| compound | space group | case | functional | remark | result | observed |
|---|---|---|---|---|---|---|
| In$_{5}$Te$_{6}$ | #12 | ε$_{biax}$ = -4.5% in the (010) plane | DFT-r2SCAN | - | largest Te–ligand distance in the first coordination shell 3.155 Å; ε$_{⊥}$ (normal to the (010) plane) 4.139 % | - |
| VRe | Imma | - | DFT-r2SCAN | - | enthalpy of formation -0.40 eV atom⁻¹ | - |
| NbAl$_{6}$ | #12 | - | DFT-HSE06 | - | θ$_{D}$ from the mean sound velocity 503.2 K | - |
| Bi$_{3}$Se$_{4}$ | #166 | under uniaxial strain of -2% in the [0001] direction | DFT (LDA) | - | average DOS within approximately ±0.2 eV of the Fermi level 0.382 states/eV per atom | - |
| BaCaCdP2 | Cmc21 | - | AM05 | doubtful: it includes the strain energy of another functional's geometry | enthalpy of formation -0.93 eV atom⁻¹ | - |
| In$_{6}$N$_{3}$As$_{2}$Sb | #8 | - | PET-MAD-S 1.6 (machine-learned potential) | - | compression modulus 78 GPa | - |
| GeAsSe | #52 | under uniaxial strain of +1.5% in the [100] direction | r2SCAN+D3(BJ) | - | strain energy 0.892 meV atom⁻¹; uniaxial tensile stress (negative in compression) 0.742 GPa | - |
| C$_{12}$H$_{12}$N$_{2}$Te$_{2}$ | #2 | 4 GPa | rVV10 | - | CBM effective mass 0.62 m_0 | - |
| AlAsSSe$_{3}$ | #1 | - | r2SCAN+D3(BJ) | - | calculated direct band gap 1.479 eV | - |
| Hf$_{2}$Sn$_{3}$S$_{10}$ | #12 | - | r2SCAN+D3(BJ) | - | volume per atom 22.9 Å3/atom | - |
| TaMnPd$_{6}$ | #187 | - | HSEsol | - | average DOS within approximately ±0.2 eV of the Fermi level 0.237 states/eV per atom; degree of spin polarisation around E$_{F}$ -2.87 %; maximum atom-resolved spin moment 4.479 μB | - |
| Nb$_{4}$ZnAlC$_{2}$ | #187 | - | PET-OMat-S (machine-learned potential) | - | enthalpy of formation -0.45 eV atom⁻¹ | - |
| C$_{5}$H$_{8}$NO$_{3}$PS | #14 | 1.5 GPa | rVV10 | - | volume per atom 9.5 Å3/atom | C5H8NO3PS (P21/c) at ambient pressure: volume 10.47 Å³/atom (180 K, diffraction) |
| Ge$_{3}$P$_{4}$ | #215 | - | PET-OMat-S (machine-learned potential) | - | enthalpy of formation 0.03 eV atom⁻¹ | - |
| Ruddlesden-Popper Sr2TiO4 | I4/mmm | +1.5% biaxial strain in the (001) plane, other dimensions held | vdW-DF-cx | - | hole conductivity effective mass (directional harmonic mean) 1.484 m_0; strain energy 5.891 meV atom⁻¹; average in-plane stress (σ$_{xx}$ + σ$_{yy}$)/2 (tensile > 0) 4.537 GPa | - |
| AuAs$_{3}$O$_{6}$ | #10 | - | DFT-PBEsol | doubtful: the gap is so narrow that the bands may be inverted | hole conductivity effective mass (directional harmonic mean) 1.494 m_0 | - |
| PbSnTe$_{2}$ | #11 | - | M06-HF | - | calculated band gap E$_{g}$ 4.95 eV | - |
| Nb2Ni7 | C2/m | +3% shear strain between [100] and [010] | DFT-r2SCAN | - | mean nearest-neighbour distance 2.370 Å; shortest Nb–neighbor distance in the first coordination shell 2.601 Å; largest Nb–ligand distance in the first coordination shell 3.338 Å | - |
| Zr$_{4}$N$_{3}$ | #160 | ε$_{biax}$ = +0.8% in the (0001) plane | MACE-MPA-0 (machine-learned potential) | - | volume per atom 14.2 Å3/atom | - |
| Ti$_{3}$Ni$_{2}$In$_{3}$ | #189 | lattice fixed to that of Ti$_{3}$Rh$_{2}$In$_{3}$ | DFT-PBEsol | - | magnetization M 0.14 μB per atom | - |
| LaGe2BiO6 | R-3m | - | DFT (LDA) | doubtful: it includes the strain energy of another functional's geometry | enthalpy of formation -1.62 eV atom⁻¹ | - |
| C$_{6}$H$_{11}$NO$_{2}$ | #33 | - | MACE-MPA-0+D3(BJ) (machine-learned potential) | doubtful: it relaxed to a cell whose proportions differ from the given one's by over 8% | volume per atom 8.8 Å3/atom | - |
| MgZrBi | #129 | - | DFT-r2SCAN | - | average DOS within approximately ±0.2 eV of the Fermi level 0.300 states/eV per atom; arithmetic mean of the Voigt and Reuss shear moduli 37.61 GPa; Young's modulus E in the Hill approximation 95.07 GPa; elastic constant C$_{11}$ 106.2 GPa; elastic constant C$_{12}$ 51.10 GPa; elastic constant C$_{13}$ 37.80 GPa | - |
| TaMoO$_{5}$ | #129 | - | DFT-PBEsol | - | volume per atom 13.9 Å3/atom | - |